DFT results

| Formula | Symmetry | Functional | Heat of formation [eV per atom] | experiment |
|---|---|---|---|---|
| A15 triniobium tin | Pm-3n | PET-OMAD-S (machine-learned potential) | -0.2 | NbSn0.3333 (alloy, Pm-3n): formation enthalpy -21.59 kJ/mol, or -0.1678 eV/atom (298 K, Knudsen effusion mass spectrometry at high temperature) |